DFT results

At the DFT (PBEsol) level, ScTiN2 (R-3m) shows a D(E) averaged from about 0.2 eV below to about 0.2 eV above EF of 0.313 states/eV per atom, a ⟨vF⟩ of 5.971 10⁵ m/s, a modulus of rigidity (Hill average) of 192.1 GPa, an E_Hill of 461.1 GPa, an elastic tensor component C11 of 504.8 GPa and an elastic tensor component C12 of 125.2 GPa.
According to HSE06 hybrid DFT, gallium tantalate (C2/m) has a computed energy band gap of 5.78 eV. When GaTaO4 (P2/c) is measured, the band gap is 4.61 eV (powder, diffuse reflectance).